Simulation summary

## Ag2TeBr6 in R-3, no. 148
rVV10 results
compression modulus: 22 GPa

## SnIrZrLi in F-43m, no. 216
DFT-LDA results
calculated lowest direct band-gap energy E_dir: 1.972 eV

## ordered Ga0.75Al0.25P0.5Sb0.5 in R3m, no. 160
r²SCAN+rVV10 results
volume: 24 Å^3/atom

## AuCs2Br in P4/mmm, no. 123
r2SCAN meta-GGA results
volume: 40 Å^3/atom

## ordered Mg0.5Cd0.5GeP1.5As0.5 in P1, no. 1
HSE06 hybrid DFT results
calculated lowest direct band-gap energy E_dir: 1.926 eV

## brownmillerite In2Sr2O5 in Ima2, no. 46, -0.8% uniaxial strain along [100]
SG4 results
volume: 15 Å^3/atom
observed: unstrained In2Sr2O5 (Ima2): volume 15.46 Å³/atom (diffraction)

## Pd2PtSc in P4/mmm, no. 123
SCAN results
electronic density of states near the Fermi level (within about 0.2 eV): 0.704 states/eV per atom
mean Fermi velocity ⟨v_F⟩: 3.771 10⁵ m/s

## NaCa2PO in P4/mmm
B3PW91 results
calculated band gap E_g: 2.3 eV